Computed values

[HSEsol] (110) chalcopyrite copper aluminum sulfide surface, t_film = 7.6 Å: calculated band gap E_g = 2.92 eV; vs experimental value: bulk CuAlS2 (I-42d): band gap = 3.5 eV (optical absorption and thermoreflectance)
[DFT-PBE] SiTiN2 [R-3m, No. 166]: calculated band gap E_g = 0.00 eV